Compound & Symmetry & Functional & Mean atomic volume [Å³ per atom] & lab value \\
\hline
Rb$_{2}$PdC$_{2}$ & P-3m1, #164 & r2SCAN meta-GGA & 26.5 & volume = 26.30 Å³/atom (diffraction) \\